Crystal, Symmetry, Case, Functional, Remark, Result, experiment
zinc-blende GeC, -, -, r2SCAN meta-GGA, -, density 5.90 g/cm³; energy above competing phases 368 meV/atom; cohesive energy 5.38 eV/atom, -
Tb12P3Se10, "R-3m, #166", -, r2SCAN meta-GGA, -, contrast of the reflectance between polarisations at 555 nm 4 points, -
TiSi2N4, "P6_3/mmc, #194", -, HSE06 hybrid DFT, -, net magnetic moment 0.0 μB per atom, -
Sr6Y2O9, P-3m1, -, r2SCAN+rVV10, -, density 5.19 g/cm³; cohesive energy 6.00 eV/atom, -
Ra-Hg compound RaHg, "Cmcm, #63", -, linear response in r2SCAN, -, electron-phonon coupling λ in r2SCAN 0.50, -
lead tin selenide (PbSnSe4), "P4_122, #91", temperature: 300, "Boltzmann equation in PET-MAD, on a structure that the potential relaxed and DFT didn't", -, share of the lattice thermal conductivity that is tunnelling between modes at 300 K by the Boltzmann equation in a learned potential 14.00 %; share of the heat-carrying phonons' scattering that is by four-phonon collisions at 300 K by the Boltzmann equation in a learned potential 6.0 %; free path beyond which half of the heat is carried at 300 K by the Boltzmann equation in a learned potential 51.3 nm; lattice thermal conductivity along a at 300 K by the Boltzmann equation in a learned potential 1.53 W/(m K); lattice thermal conductivity along b at 300 K by the Boltzmann equation in a learned potential 1.53 W/(m K); lattice thermal conductivity along c at 300 K by the Boltzmann equation in a learned potential 1.74 W/(m K), -
yttrium tantalum boride (YTaB4), "P6/mmm, #191", (10-13)-oriented surface, r2SCAN meta-GGA, -, work function 3.1 eV, -
MnTi4(PO4)6, "R-3, #148", -, r2SCAN meta-GGA, the magnetic order is undecided, net magnetic moment 0.1 μB per atom, -
In4Te2S, "P2_12_12, #18", -, r2SCAN+rVV10, -, bulk modulus 32 GPa, -
Mo2Al2GeSi, P4mm, -, r2SCAN meta-GGA, -, density 6.55 g/cm³; energy above competing phases 102 meV/atom; cohesive energy 4.74 eV/atom; states at Fermi level 0.65 per eV per atom, -
Li-Ni-Al compound LiNiAl2, "Fm-3m, #225", -, r2SCAN meta-GGA, -, resistivity at 300 K of a square wire 8 nm wide in r2SCAN 14.4 μΩ cm, -
Na2NiTiO4, P2/c, (011) surface, r2SCAN+U, -, surface energy 1.0 J/m², -
NaGe2Br5, "C2, #5", -, DD-RSH-CAM with spin-orbit coupling, -, computed band gap 3.4 eV, -
Zr-Al compound Zr11Al7, "P-31m, #162", -, DFT (PBEsol), -, formation energy -0.4 eV per atom, -
Ru4Si3, I4/mmm, -, r2SCAN meta-GGA, -, volume 13 Å³ per atom, -
Ru-Zn compound RuZn5, "Immm, #71", element: Zn, "r2SCAN, harmonic", -, "lowest optical phonon at Γ (negative if imaginary) by r2SCAN 42 cm⁻¹; highest phonon at Γ without the LO shift by r2SCAN 240 cm⁻¹; lowest phonon among the waves that double the cell (negative if imaginary) by r2SCAN 34 cm⁻¹; most imaginary phonon (negative, or 0 if there is none) by r2SCAN 0 cm⁻¹; top of the phonon spectrum by r2SCAN 260 cm⁻¹; mean phonon frequency by r2SCAN 152 cm⁻¹", -
NiCr4Te4, P-43m, -, r2SCAN meta-GGA, -, computed band gap 0.0 eV, -
barium vanadium oxide (BaV2O6), "Pbam, #55", -, r2SCAN+rVV10, -, formation energy -2.8 eV per atom, "BaV2O6 (C222): formation enthalpy = -2.63 eV/atom (298 K, thermochemical tables)"
Al2Si7C7N2, "Cmc2_1, #36", -, "HSE06 with spin-orbit coupling where it matters, over all directions", -, mean electron effective mass 0.46 electron masses, -
Ni-Sn compound NiSn3, "P6_3/m, #176", -, r2SCAN meta-GGA, -, volume 22 Å³ per atom, -
L12 ScAl3, Pm-3m, (100) surface, r2SCAN meta-GGA, -, surface energy 1.4 J/m², -
InAl3As4, Pmn21, -, HSE06 hybrid DFT, -, computed band gap 2.1 eV, -
Ba2La2TiNb2O12, R-3, (0001) surface, r2SCAN meta-GGA, -, surface energy 0.6 J/m², -
Rb4Bi3SbF16, P1, (10-1) surface, DFT (PBEsol), -, surface energy 0.3 J/m², -